1. triclinic lithium ditungstate (Li2W2O7) (space group P-1, no. 2), (001)-plane biaxial strain: -2%: optB88-vdW calculated band gap 3.59 eV; vs lab value: unstrained Li2W2O7 (P-1): band gap 4.03 eV (powder, UV-Vis diffuse reflectance)
2. monoclinic ordered YSc0.5In0.5N2 (space group Cm, no. 8), (001) biaxial strain, ε_∥ = +2%, ε_⊥ = 0: GGA-PBE calculated band gap 0.97 eV
3. tetragonal MgAlCH (space group P4/mmm, no. 123), +1.5% strain applied along the [110] axis: r²SCAN calculated band gap 0.00 eV
4. rhombohedral AlB2N3 (space group R32, no. 155): HSE calculated band gap 3.44 eV
5. tetragonal SrZrCu4Si4 (space group P4mm, no. 99): GGA-PBE calculated band gap 0.00 eV
6. CsCl-type cesium iodide, at a pressure of 8 GPa: GW (G0W0@PBE) calculated band gap 5.07 eV; vs lab value: CsI (B2 (CsCl type), Pm-3m): band gap 6.4 eV (at zero pressure)
7. NaH (space group Fm-3m), +2% biaxial strain in the (001) plane: HSE calculated band gap 4.74 eV
8. monoclinic ordered Pb3Hg0.5Zn0.5S4 (space group P2/m, no. 10), at the lattice parameters of Pb6HgZnSe8: GGA-PBEsol calculated band gap 0.82 eV
9. GeSb2Se2Te2, 2D form, at the lattice parameters of SnSb2Se2Te2: WC calculated band gap 0.00 eV
10. rhombohedral ordered Cd0.5Hg0.5Se (space group R3m, no. 160): r²SCAN (remark: doubtful: so small a gap may close between the k-points) calculated band gap 0.05 eV
11. O (space group P3221): HSE06@PBE calculated band gap 6.10 eV
12. cubic Pb2SnTiS6 (space group Fm-3m, no. 225): HSE03 calculated band gap 0.00 eV
13. trigonal Ba3SrTaNbO9 (space group P3m1, no. 156): HSE06@PBE calculated band gap 5.04 eV
14. tetragonal In2CO (space group P4/mmm, no. 123), (001)-plane biaxial strain: -1%: GGA-PBE calculated band gap 0.00 eV
15. tetragonal PtCuAl (space group I4mm, no. 107), at a pressure of 6 GPa: GGA-PBE calculated band gap 0.00 eV
16. trigonal In2AlN3 (space group P3m1, no. 156): HSE06@PBE calculated band gap 1.13 eV
17. monoclinic ordered GeSe0.25S0.75 (space group Pm, no. 6): GW (G0W0@PBE) calculated band gap 1.27 eV
18. wurtzite GaAs (space group P63mc), at 2 GPa: vdW-DF-cx calculated band gap 0.49 eV; vs lab value: GaAs (phase not stated) at ambient pressure: band gap 1.42 eV (crystalline material)
19. HfZrWMo3 (space group R3m), -1.5% biaxial strain in the (0001) plane: optB86b-vdW calculated band gap 0.00 eV
20. zincblende copper iodide, at a pressure of 4 GPa: PBEsol+U calculated band gap 1.88 eV; vs lab value: CuI (F-43m) at ambient pressure: band gap 3.12 eV
21. GaInAsBi (space group P3m1): HSEsol calculated band gap 0.00 eV
22. rhombohedral Pb2BiTaO6 (space group R-3, no. 148): PBE0@PBE calculated band gap 3.59 eV
23. monoclinic Lu4AlNbO10 (space group Cc, no. 9), (001) biaxial strain, ε_∥ = +4.5%, ε_⊥ = 0: HSE03 calculated band gap 4.90 eV
24. Hg2MgTe3 (space group P3m1): AM05 (remark: doubtful: the gap is so narrow that the bands may be crossed or inverted) calculated band gap 0.11 eV